Task: estimate the hybrid DFT (HSE06) result for Mg6Ag2Pd [P-3m1] (on the lattice of Mg6Rh2Pd).
Answer: computed band gap 0.00 eV

Q: What does r²SCAN+D3(BJ)-ATM give for ScK$_{2}$SbTe$_{3}$S [Pm]?
A: The computed band gap is 1.66 eV.

Q: What does hybrid DFT (HSE06) give for 3C-SiC [F-43m]?
A: The computed band gap is 2.23 eV.
When it is measured, the band gap is 2.2 eV (β (cubic, diamond-type)).

Task: estimate the hybrid DFT (HSE06) result for LiSb3O4F2 [Amm2].
Answer: computed band gap 3.50 eV

Q: What does M06-SX give for Zn$_{3}$Hg$_{2}$Se$_{2}$Te$_{3}$ [R3m]?
A: The computed band gap is 0.38 eV.

Q: What does hybrid DFT (HSE06) give for GaLaOTe$_{2}$ [Pca2$_{1}$] (at the lattice parameters of LaGaOSe$_{2}$)?
A: The computed band gap is 0.51 eV.

Q: What does HISS+SOC give for LaInSiSn [Pmmm] (on the lattice of LaInGaSn)?
A: The computed band gap is 0.00 eV.

Task: estimate the hybrid DFT (HSE06) result for Pt$_{3}$SrP [P4mm].
Answer: computed band gap 0.00 eV
In the lab, Pt3SrP (P4/nmm) shows a band gap of 0 eV (a metal, no gap).

Q: What does vdW-DF-cx give for BiAg$_{3}$Se$_{4}$ [I$\bar{4}$2m]?
A: The computed band gap is 0.00 eV.

Task: estimate the hybrid DFT (HSE06) result for CdTi2Mo [P4/mmm].
Answer: computed band gap 0.00 eV

Task: estimate the GW (G0W0 from HSE06) result for AlCuIrNb [F$\bar{4}$3m] (remark: doubtful: the gap is so narrow that the bands may be crossed or inverted).
Answer: computed band gap 0.13 eV

Task: estimate the HISS result for Ba$_{2}$GeSe$_{4}$ [Ama2].
Answer: computed band gap 3.13 eV

Task: estimate the TPSSh result for SrHfO$_{3}$ (strontium hafnate) [Cmcm] (+2% (001) biaxial strain, out-of-plane dimension fixed).
Answer: computed band gap 4.93 eV
In the lab, unstrained SrHfO3 (cubic perovskite, Pm-3m) shows a band gap of 6.1 eV.

Task: estimate the hybrid DFT (HSE06) result for half-Heusler RuNbSb ((001) in-plane biaxial strain of -2.4%).
Answer: computed band gap 0.90 eV

Q: What does HISS+SOC give for CdPb$_{6}$STe$_{6}$ [R3m] (remark: doubtful: this method may have relaxed the cell to another structure than the given one)?
A: The computed band gap is 0.73 eV.

Task: estimate the r²SCAN+D3(BJ) result for Zn$_{3}$Pt$_{2}$La [P6/mmm] (at the lattice parameters of SrPt$_{2}$Zn$_{3}$).
Answer: computed band gap 0.00 eV

Q: What does hybrid DFT (HSE06) give for Cd$_{4}$MgS$_{2}$Se$_{3}$ [Imm2] (+3% (001) biaxial strain, out-of-plane dimension fixed)?
A: The computed band gap is 1.84 eV.

Q: What does PBEsol+SOC give for antiperovskite AlLa$_{3}$C?
A: The computed band gap is 0.00 eV.

Q: What does HISS give for B11 AgTi (applied [100]–[001] shear of +3.6%)?
A: The computed band gap is 0.00 eV.

Q: What does PBEsol+D3 give for pyrite-type magnesium peroxide ((001) in-plane biaxial strain of -4.5%)?
A: The computed band gap is 3.72 eV.
As measured, MgO2 (Pa-3) has an optical gap of 4.41 eV (nanostructure, UV-Vis absorption).

Task: estimate the r²SCAN50 result for AlGa$_{3}$P$_{2}$As$_{2}$ [P3m1] (+1.6% axial strain in the [1$\bar{1}$00] direction).
Answer: computed band gap 3.95 eV

Q: What does DFT (r2SCAN) give for AlTi$_{2}$SiGe [Imm2] (at the lattice parameters of Hf$_{2}$AlSiGe)?
A: The computed band gap is 0.00 eV.

Q: What does hybrid DFT (HSE06) give for MgTi2O4 [Fd-3m] (+2% uniaxial strain along [001], other dimensions held)?
A: The computed band gap is 0.00 eV.

Task: estimate the hybrid DFT (HSE06) result for Ca4Po3Te [Pm-3m].
Answer: computed band gap 2.17 eV